monoclinic Pd2TeCl2 (space group C2/c, #15) by r2SCAN+rVV10 → mean atomic volume 23 Å3/atom
KNaO (space group P4/nmm) by r2SCAN+rVV10 → mean atomic volume 16 Å3/atom
rhombohedral PbThLaSb (space group R3m, #160) by r²SCAN → mean atomic volume 35 Å3/atom
orthorhombic ZnCaAs4 (space group F222, #22) by r²SCAN → mean atomic volume 26 Å3/atom
monoclinic NbLi2O3 (space group C2/m, #12) by r²SCAN → mean atomic volume 10 Å3/atom
trigonal MnGe3Te4 (space group P3m1, #156) by r2SCAN+rVV10 → mean atomic volume 26 Å3/atom
cubic Ir4Ba3Ge4 (space group I-43m, #217) by r²SCAN → mean atomic volume 22 Å3/atom
NaPbAs (space group P63mc) by r²SCAN → mean atomic volume 30 Å3/atom
trigonal RhLi2N (space group P-3m1, #164) by r²SCAN → mean atomic volume 12 Å3/atom
rhombohedral NbInF6 (space group R-3, #148) by r2SCAN+rVV10 → mean atomic volume 18 Å3/atom
WC-type zirconium monotelluride by r2SCAN+rVV10 → mean atomic volume 24 Å3/atom [measured: volume 23.68 Å³/atom (diffraction)]
hexagonal MoHfGe (space group P-62m, #189) by r²SCAN → mean atomic volume 17 Å3/atom
rhombohedral LaTlSe2 (space group R-3m, #166) by r2SCAN+rVV10 → mean atomic volume 32 Å3/atom
tetragonal Be2CuCo (space group I4/mmm, #139) by PBEsol → mean atomic volume 9 Å3/atom
orthorhombic HgNa (space group Cmmm, #65) by r²SCAN → mean atomic volume 25 Å3/atom [measured: HgNa (Cmcm): volume 25.26 Å³/atom (diffraction)]
hexagonal In2OsZr6 (space group P-62m, #189) by r²SCAN → mean atomic volume 22 Å3/atom